Calculated properties

1. YCoH4 [Cmcm]: DFT-r2SCAN largest atomic moment 1.22 μB, magnetisation 0.00 T, lead of parallel spins over the best other order -169 meV per magnetic atom
2. Lu2Fe2Ge2C [C2/m]: DFT-r2SCAN largest atomic moment 2.27 μB, magnetisation 0.00 T, size of the spin polarisation at Fermi level 0.0 %
3. uranium zirconium carbide (UZrC2) [R-3m]: DFT-r2SCAN largest atomic moment 0.84 μB, magnetisation 0.00 T, size of the spin polarisation at Fermi level 0.0 %, lead of parallel spins over the best other order -21 meV per magnetic atom
4. scandium osmium germanide (Sc4Os7Ge6) [Im-3m]: DFT-r2SCAN largest atomic moment 0.17 μB, magnetisation 0.05 T, size of the spin polarisation at Fermi level 12 %
5. BaMnSn intermetallic [P4/nmm]: r2SCAN+rVV10 largest atomic moment 4.28 μB, magnetisation 0.00 T, size of the spin polarisation at Fermi level 0.0 %, lead of parallel spins over the best other order -150.1 meV per magnetic atom
6. rubidium nickel fluoride (Rb2NiF5) [P4/mmm]: r2SCAN+U largest atomic moment 0.91 μB, magnetisation 0.00 T, lead of parallel spins over the best other order -73 meV per magnetic atom
7. sodium scandium fluoride (NaScF3) [Cmcm]: r2SCAN+rVV10 largest atomic moment 0.35 μB, magnetisation 0.00 T, lead of parallel spins over the best other order -125 meV per magnetic atom
8. manganese cobalt rhodium germanide (MnCoRhGe) [F-43m]: DFT-r2SCAN largest atomic moment 3.53 μB, magnetisation 1.15 T, size of the spin polarisation at Fermi level 73 %; vs measured: saturation moment per atom 1.225 μB (LiMgPdSn-type (Y-type) cubic Heusler, 5 K, vibrating sample magnetometry up to 50 kOe)